DFT results

- Ru$_{2}$GeO (R3m, rhombohedral): PBEsol (remark: doubtful: the cell is unstable against strain in DFT) C$_{11}$ 294.5 GPa, C$_{12}$ 143.0 GPa, C$_{13}$ 48.62 GPa, C$_{33}$ 79.11 GPa, C$_{44}$ -156.0 GPa
- L21 TiCu$_{2}$Al: MS0 average volume per atom 13.3 Å³ per atom; vs observed: volume 13.66 Å³/atom (diffraction)